barium tetrafluorostannate (No. 38) (at the lattice parameters of BaGeF4) was studied in DFT (PBEsol) (remark: without LO-TO splitting), where its highest Γ-point phonon frequency equals 358 cm^-1. Experiment gives BaSnF4 (P4/nmm) a highest zone-centre phonon of 467 cm⁻¹ (powder, Raman at ambient pressure).
Mo3Au2 (I4/mmm) was studied in DFT (PBEsol) (remark: without LO-TO splitting), where its highest Γ-point phonon frequency equals 258 cm^-1.
Tl$_3$IBr$_2$ (Immm) was studied in SevenNet-l3i5 (machine-learned potential) (remark: without LO-TO splitting), where its highest Γ-point phonon frequency equals 77 cm^-1.
LiSr$_2$O$_6$I (R$\bar{3}$) was studied in SevenNet-l3i5+D3(BJ) (machine-learned potential) (remark: without LO-TO splitting), where its highest Γ-point phonon frequency equals 697 cm^-1.